DFT results

With PBE, we obtain for a (11-20)-oriented ordered In0.5Ga0.5Sb surface (space group P3m1, no. 156) (11.1 Å thick film) an E_vac − E_CBM of 3.80 eV. Calculations on a (11-20)-oriented ordered Sc0.5Ga0.5N surface (space group R-3m, no. 166) (7.8 Å thick film) with LDA yield an E_vac − E_CBM of 3.52 eV. With PBEsol, we obtain for a (110)-oriented zinc telluride surface (space group F-43m, no. 216) (10.7 Å thick film) an E_vac − E_CBM of 3.42 eV. As measured, ZnTe (F-43m) has an electron affinity of 3.5 eV (300 K). With PBEsol, we obtain for the (001) surface of GeSiO4 (space group P-421m) (16.7 Å film) an E_vac − E_CBM of 5.33 eV. Calculations on a (110)-oriented surface of orthorhombic tridymite (silicon dioxide) (space group C222_1, no. 20) (4.4 Å thick film) with PBE yield an E_vac − E_CBM of 2.97 eV. In experiments on SiO2 (phase not stated), the electron affinity is 0.9 eV. With PBE+U, we obtain for a nanosheet of Cr4O4BrCl3 (remark: doubtful) an E_vac − E_CBM of 4.80 eV. With PBE, we obtain for the neutral point defect Vac_{Se} in a sheet of WSSe (36-atom simulation cell) (remark: doubtful) an E_vac − E_CBM of 3.91 eV. Calculations on the (010) surface of Zn2SnO4 (space group Pbam) (9.7 Å film) with HSE06@PBE yield an E_vac − E_CBM of 4.33 eV. Measurements on Zn2SnO4 (Fd-3m) find an electron affinity of 4.1 eV. With HSE06@PBE, we obtain for the (010) surface of Ga4P2AsSb (space group Cm) (4.0 Å film) an E_vac − E_CBM of 3.43 eV. With PBE+D3(BJ), we obtain for a nanosheet of W2MoS6 (space group Cm, no. 8) (2-layer stack) (remark: doubtful) an E_vac − E_CBM of 3.96 eV. Calculations on a (11-20)-oriented GeSi4C surface (space group P3m1, no. 156) (3.6 Å thick film) with PBE yield an E_vac − E_CBM of 4.26 eV. Calculations on a (100)-oriented SnSi2Ge3 surface (space group I-4m2, no. 119) (H-capped slab of thickness 6.1 Å) with HSE06@PBE yield an E_vac − E_CBM of 3.18 eV. With PBEsol+D3(BJ), we obtain for a sheet of LuTlAsCl (space group R3m) (4 layers) (remark: doubtful) an E_vac − E_CBM of 5.03 eV. With PBEsol, we obtain for the (100) surface of Ag4TiS4 (space group I-42m) (8.8 Å film) an E_vac − E_CBM of 4.78 eV. Calculations on a nanosheet of germanium(IV) sulfide with LAK yield an E_vac − E_CBM of 4.03 eV. With PBE, we obtain for a nanosheet of boron nitride (space group Fmm2, no. 42) (1L) an E_vac − E_CBM of 1.16 eV. As measured, BN (cubic, F-43m) has an electron affinity of -0.3 eV. Calculations on a (11-20)-oriented InGaAlAs3 surface (space group P3m1, no. 156) (10.3 Å thick film) with r2SCAN+rVV10 yield an E_vac − E_CBM of 4.24 eV. Calculations on a (11-20)-oriented ordered NaCl0.5Br0.5 surface (space group R-3m, no. 166) (8.0 Å thick film) with r2SCAN yield an E_vac − E_CBM of 1.68 eV. Calculations on a (10-10)-oriented 4H-carborundum surface (H-capped slab of thickness 8.0 Å) with RPBE+D3 yield an E_vac − E_CBM of 2.20 eV. Calculations on the (001) surface of CdSb (space group Pbca) (13.1 Å film) with PBE+D3(BJ) yield an E_vac − E_CBM of 3.99 eV. With optB88-vdW, we obtain for a (11-20)-oriented B2NP surface (space group R3m, no. 160) (7.2 Å thick film) an E_vac − E_CBM of 4.96 eV. Calculations on a nanosheet of 3R-molybdenum(IV) sulfide (space group R3m, no. 160) (4-layer stack) with HSE06 (remark: doubtful) yield an E_vac − E_CBM of 4.02 eV. Experiment gives MoS2 (P63/mmc) an electron affinity of 4 eV. Calculations on a (10-10)-oriented silver hydrogen fluoride surface (space group R-3m, no. 166) (6.7 Å thick film) with PBE yield an E_vac − E_CBM of 5.37 eV. Calculations on a sheet of WMoS2Se2 (space group Pm) (1 layer) with HSE06@PBE yield an E_vac − E_CBM of 3.61 eV. With PBE, we obtain for a (010)-oriented ordered Cd0.5Zn0.5O surface (space group Cm, no. 8) (5.1 Å thick film) an E_vac − E_CBM of 4.64 eV. With PBE+rVV10L, we obtain for a nanosheet of CdZnCl2Br2 (space group Cm, no. 8) (2-layer stack) an E_vac − E_CBM of 3.88 eV. With PBEsol, we obtain for a (11-20)-oriented CdZnSeTe surface (space group R3m, no. 160) (8.6 Å thick film) an E_vac − E_CBM of 3.99 eV. Calculations on the (10-10) surface of wurtzite GaN (space group P63mc) (5.6 Å film) with PBE+D3(BJ) yield an E_vac − E_CBM of 3.92 eV. In the lab, it shows an electron affinity of 4.06 eV ((10-10) face, scanning tunnelling spectroscopy in vacuum). Calculations on the (001) surface of BaAg2SnSe4 (space group I222) (4.3 Å film) with HSE06@PBE yield an E_vac − E_CBM of 3.79 eV. Calculations on a (11-20)-oriented InAlO3 surface (space group R3c, no. 161) (10.4 Å thick film) with PBE yield an E_vac − E_CBM of 4.84 eV. Calculations on a (11-20)-oriented LiNbO3-type lithium metatantalate surface (10.4 Å thick film) with WC yield an E_vac − E_CBM of 3.26 eV. With HSE06@PBE, we obtain for a nanosheet of SnGeSeTe (space group P2_1/m, no. 11) (2-layer stack) an E_vac − E_CBM of 3.76 eV.